Simulation summary

Pt₇Cu (Fm3̄m) was studied in DFT (PBEsol), where its volume equals 14.6 Å^3/atom. Experimentally, it has a volume of 14.77 Å³/atom (diffraction). Within DFT (PBEsol), Ba₃PbO₄ (Amm2) is found to have a volume of 20.0 Å^3/atom. Within DFT (PBEsol), Ag₂Bi₂ZrO₄Se₂ (I4/mmm) is found to have a volume of 16.2 Å^3/atom. Cs2InH5 (P4/mmm) (-1% uniaxial strain along [110]) was studied in hybrid DFT (HSE06), where its volume equals 22.2 Å^3/atom. Within rev-vdW-DF2, Ta₂MoS₂Se₄ (P3m1) is found to have a volume of 21.2 Å^3/atom. Within revTPSS, CrMnAs (P4/nmm) (remark: doubtful) is found to have a volume of 13.8 Å^3/atom. Within DFT (r2SCAN), Ni5In3 (Cmmm) (+1.6% biaxial strain in the (010) plane) is found to have a volume of 14.1 Å^3/atom. BeCuGaSe₃ (Cc) was studied in DFT (r2SCAN), where its volume equals 20.2 Å^3/atom.